RhCoAl2 [P4/mmm], (110) surface, 8.3 Å film; r2SCAN; net moment: 0.14 μB/atom
rhombohedral FePtSi₄ [R3̄m], neutral Pt vacancy (VPt), 24-atom simulation cell; PBEsol; mean outward shift of the defect site's first shell of neighbours: -0.044 Å; largest shift of a host atom: 0.101 Å
NbMoSe4 [Pmmn], sheet, 4 layers; PBE+D3(BJ); work function: 5.52 eV
GeBiSbSe₄, Sn incorporated on the Sb sublattice (SnSb) in a sheet, 1 of 4 replaced; HSE06 (remark: doubtful: the k-points may have missed a band edge, or a crossing of bands); work function: 5.98 eV
tetragonal Al₂MnCu [P4/mmm]; PBEsol; net moment: 0.55 μB/atom
orthorhombic PtNiGeSi [Pmn2₁]; PBE (remark: doubtful: it includes the strain energy of another functional's geometry); energy of formation: -0.47 eV/atom
trigonal WSiC₂ (112̄0) surface [P3m1], film 7.7 angstroms in thickness; PBEsol; mean distance to the nearest neighbour: 1.889 Å; distance between the film's outermost nuclei: 6.360 Å; shortest distance between two atoms: 1.807 Å
monoclinic TiVSe₂Te₂ [Pm], two-dimensional crystal, 1 layer thick; PBE+D3(BJ); cleavage energy: 0.60 J/m2
MnNiF4 [Cmmm], Bi substituting for Ni, 1 in 4; LDA; net spin moment of the cell: 15 μB; largest spin moment on one atom: 4.539 μB
tetragonal CuZnS₂ [P4̄m2]; TPSS; density of states within about 0.4 eV of the Fermi level: 0.590 states/eV per atom
body-centered cubic vanadium (110) surface, film 6.4 angstroms in thickness; PBEsol (remark: doubtful: it includes the strain energy of another functional's geometry); surface energy: 2.69 J/m2; vs lab value: V (bcc, Im-3m): mean surface energy 2.5 J/m²
cubic Ba (barium) [Fm3̄m]; PBEsol; volume: 58.2 Å³/atom; vs lab value: Ba (Im-3m): volume 63.44 Å³/atom (300 K, diffraction)
orthorhombic HfGeTe₄ [Cmc2₁]; PBE+D3(BJ); calculated gap between filled and empty levels: 0.158 eV
cubic ordered KI₀.₇₅Cl₀.₂₅ [Pm3̄m], neutral Cl vacancy (VCl), 32-atom simulation cell; PBE; mean outward shift of the defect site's first shell of neighbours: 0.284 Å; largest shift of a host atom: 0.284 Å
monoclinic ScInAlN₃ [Cm]; PBEsol; volume: 13.2 Å³/atom
B1 cadmium sulfide, Ag incorporated on the Cd sublattice (AgCd), 1 of 16 replaced; PBE (remark: doubtful); net spin moment of the cell: 0.009 μB; largest spin moment on one atom: 0.001 μB
hexagonal EuGe₂ (europium digermanide) [P6/mmm], (112̄0) slab, film 4.4 angstroms in thickness; PBE; mean distance to the nearest neighbour: 2.802 Å; distance between the film's outermost nuclei: 2.243 Å; shortest distance between two atoms: 2.569 Å
trigonal Rb₄GaVF₁₂ [P3̄m1]; B3LYP; calculated widest gap near the Fermi level: 3.062 eV; calculated gap between filled and empty levels: 3.062 eV
trigonal HfPt₃Se₄Te₄ [P3m1], two-dimensional crystal, 1 layer thick; rev-vdW-DF2; hole mass (harmonic mean over directions): 0.415 m_e
monoclinic ordered Sn₀.₂₅Si₀.₇₅O₂ [P2]; SevenNet-0+D3(BJ) (machine-learned potential); bulk modulus: 233 GPa
tetragonal RuCoAl₂ (110) surface [P4/mmm], film 10.3 angstroms in thickness; LDA; work function: 5.06 eV
zinc-blende GaP [F-43m], (110) surface, 11.6 Å film; PBE; calculated band gap: 1.22 eV; vs lab value: bulk GaP (F-43m): band gap 2.27 eV
quartz (silica) [P3₂21], (0001) slab, film 12.7 angstroms in thickness; r2SCAN+D3(BJ); electron affinity: 4.22 eV; vs lab value: SiO2 (amorphous): electron affinity 0.9 eV (300 K, approximate)
KLaO2 [R-3m], Y substituting for La, 1 in 7; PBE0@PBE; calculated widest gap near the Fermi level: 6.167 eV; calculated gap between filled and empty levels: 6.167 eV
tetragonal Co₄HfZrSi₄ [P4/mmm], Al incorporated on the Co sublattice (AlCo), 25% Al substitution; PBE; lattice constant a: 3.705 Å; lattice constant c: 10.19 Å; mean distance from the doped site to its 4 nearest neighbours: 2.403 Å; change in volume per atom: 4.024 %
monoclinic LuTaO₄ (lutetium tantalate) [P2/c], (001) slab, film 5.2 angstroms in thickness; HSE06@PBE; calculated smallest direct gap: 5.039 eV
tetragonal ordered Zr₀.₅Ti₀.₅N (110) surface [P4/mmm], film 4.5 angstroms in thickness; rVV10 (remark: doubtful: it includes the strain energy of another functional's geometry); surface energy: 1.54 J/m2
akimotoite (MgSiO3) [R-3], (0001) surface, 9.1 Å film; PBE; ionization energy: 5.07 eV
GaSe (gallium selenide), two-dimensional crystal; HSE06@PBE; calculated widest gap near the Fermi level: 2.811 eV; calculated gap between filled and empty levels: 2.811 eV
tetragonal ordered Ga₀.₅Al₀.₅N [P4/mmm]; PBE (remark: doubtful: it includes the strain energy of another functional's geometry); energy of formation: -0.55 eV/atom
rhombohedral GeBi₂Te₄ [R3m], two-dimensional crystal, 1 layer thick; LDA (remark: doubtful); electron affinity: 4.42 eV
triclinic Ga₂Se₂S [P1]; PBE; density: 4.387 g/cm³; mean distance to the nearest neighbour: 2.395 Å; lattice constant a: 6.631 Å; lattice constant b: 6.724 Å; lattice constant c: 6.749 Å; mean distance from Se to its 2 nearest neighbours: 2.430 Å